DFT results

According to WC, TaCo4Au (F-43m) (non-spin-polarized) has an average DOS within approximately ±0.2 eV of the Fermi level of 1.834 states/eV per atom.
At the PET-MAD-S 1.6+D3(BJ) (machine-learned potential) level, YClAt2 (R3m) shows an elastic stiffness c11 of 39.09 GPa, an elastic stiffness c12 of 44.67 GPa, an elastic stiffness c13 of 5.65 GPa, an elastic stiffness c33 of 17.07 GPa and an elastic stiffness c44 of 5.79 GPa.
According to DFT-PBEsol, keatite (silica) (uniaxially strained by -4.5% along [110], zero transverse strain) has a mean nearest-neighbour distance of 1.604 Å, a minimum first-shell distance around O of 1.598 Å and a longest O–X distance (X = first-shell neighbor) of 1.614 Å.
At the EV93 level, C4H9N7 (P2_1/m) (under 4 GPa pressure) (remark: doubtful) shows an electron band mass of 3.21 m₀.
At the DFT (r2SCAN) level, FeCo2Ga3 (P4/mmm) (remark: doubtful: it relaxed to a cell whose proportions differ from the given one's by over 8%) shows an elastic stiffness c13 of 106.2 GPa, an elastic stiffness c33 of 172.1 GPa, an elastic stiffness c44 of 105.3 GPa, a maximum local spin moment of 2.590 Bohr magnetons, a Poisson's ratio (Hill) of 0.278 and a polycrystalline P-wave velocity of 4.925 km s⁻¹.
At the r2SCAN+D3(BJ) level, C7H6N4Te (P-1) (remark: doubtful: the cell isn't fully relaxed) shows a computed smallest direct gap of 1.749 eV.
According to DFT (r2SCAN), CdRhBr6 (R-3) has a computed bandgap of 0.00 eV.
According to EAM (force field), Co2Ni (C2/m) has an atomic volume of 11.1 Å3/atom.
At the LAK level, Mg3ZnV2O8 (R-3m) (uniaxial [0001] strain of +2.4%) shows a maximum local spin moment of 1.043 Bohr magnetons.
At the DFT (r2SCAN) level, In3Al3PSb5 (Pmm2) shows a power reflection coefficient at 589 nm of 66.03 %, a refractive index at 589 nm of 3.538 and an extinction coefficient κ (λ = 193 nm) of 2.346.
At the v2-sregTM level, Au4Ga (I-42m) shows an average DOS within approximately ±0.2 eV of the Fermi level of 0.375 states/eV per atom.
At the hybrid DFT (HSE06) level, Cd2Pb3S3Se2 (Imm2) (on the lattice of Mg2Pb3S3Se2) shows a computed bandgap of 0.74 eV.
At the DFT-PBEsol level, MoBO4 (I-4) shows a magnetic moment of 0.17 Bohr magnetons per atom.
According to M06-HF, Pb4CdSe2Te3 (R3m) has a computed bandgap of 5.97 eV.
At the DFT-PBEsol level, Sr2Pt3LiBi4 (P-4m2) shows a formation energy from the elements of -0.59 eV per atom.
At the WC level, Y4Sb3Se (Pmm2) (remark: doubtful: it includes the strain energy of another functional's geometry) shows a formation energy from the elements of -1.33 eV per atom.
At the DFT (LDA) level, CaReF6 (R-3) (-1.6% uniaxial strain along [0001]) shows a magnetic moment of 0.38 Bohr magnetons per atom.
At the hybrid DFT (HSE06) level, CdHg3Se2Te2 (Cmm2) (remark: doubtful: it includes the strain energy of another functional's geometry) shows a formation energy from the elements of -0.37 eV per atom.
At the DFT (r2SCAN) level, Zr3GeO8 (I-42m) (under 3 GPa pressure) shows a computed bandgap of 4.60 eV.
Experimentally, UAu2 (P-3m1) has a volume of 20.30 Å³/atom (diffraction). According to PET-OMat-S (machine-learned potential), UAu2 (Cmmm) has an atomic volume of 20.7 Å3/atom.
According to optB88-vdW, CuAu-I-type MnRh (constrained to the VRh lattice) has a magnetic moment of 1.46 Bohr magnetons per atom.
At the BEEF-vdW level, HgCd5S4Te2 (P3m1) shows a Voigt–Reuss–Hill shear modulus of 13.18 GPa, a VRH-averaged elastic modulus E of 35.73 GPa, an elastic stiffness c11 of 59.29 GPa, an elastic stiffness c12 of 34.23 GPa, an elastic stiffness c13 of 28.95 GPa and an elastic stiffness c33 of 67.94 GPa.
At the DFT (r2SCAN) level, Sn6S5 (C2/m) shows a minimum first-shell distance around S of 2.634 Å and a longest S–X distance (X = first-shell neighbor) of 3.377 Å.
As measured, Mg2GeO4 (spinel, Fd-3m) has an optical gap of 5.1 eV (film, spectroscopic ellipsometry). At the hybrid DFT (HSE06) level, magnesium orthogermanate (C2/m) shows a computed smallest direct gap of 5.043 eV and a median optical transition energy of 12.62 eV.
According to DFT (r2SCAN), PbNiC2O6 (R-3m) has an orientationally averaged effective hole mass (harmonic average) of 3.208 m₀ and a maximum local spin moment of 1.731 Bohr magnetons.
According to r2SCAN+D3(BJ), C10H10Cl4N2Pt (C2/m) (under 3 GPa pressure) has an electron band mass of 2.17 m₀.
According to DFT (r2SCAN), PuGe (Pnma) (biaxial ε_∥ = +1.5%, (100) plane) has a magnetic moment of 2.94 Bohr magnetons per atom.
According to PET-MAD-S 1.6+D3(BJ) (machine-learned potential), CdZn5Se4Te2 (P31m) ((0001)-plane biaxial strain: +1.6%, cell clamped out of plane) has a strain-induced change in total energy of 5.034 meV atom⁻¹ and an average in-plane stress (tensile positive) of 1.936 GPa.
At the MS-B86bl level, Mg4ZrTaFe2Rh8 (I4/mmm) (remark: doubtful: it includes the strain energy of another functional's geometry) shows a formation energy from the elements of -0.54 eV per atom.
Experimentally, YOs2 (P63/mmc) has a band gap of 0 eV (C14, a metal, no gap). According to DFT (LDA), C14 YOs2 (P6_3/mmc) has a computed bandgap of 0.00 eV.
At the DFT (r2SCAN) level, SrPbLa2CoTe2O12 (R3) (remark: doubtful: two programs disagree under PBEsol) shows a magnetic moment of 0.16 Bohr magnetons per atom.
According to MACE-MPA-0 (machine-learned potential), TaHf7N4 (P3m1) has a Voigt–Reuss–Hill shear modulus of 97.53 GPa, a VRH-averaged elastic modulus E of 252.2 GPa, an elastic stiffness c11 of 368.3 GPa, an elastic stiffness c12 of 125.5 GPa, an elastic stiffness c13 of 121.6 GPa and an elastic stiffness c33 of 351.3 GPa.